DFT results

* InAl4N5 (I-4, tetragonal): r²SCAN+D3(BJ)-ATM calculated largest energy gap near the Fermi level 3.407 eV, calculated HOMO-LUMO gap 3.407 eV [experimental value: Al0.8In0.2N (alloy, P63mc): band gap 4.24 eV (film, along c, 300 K, spectroscopic ellipsometry)]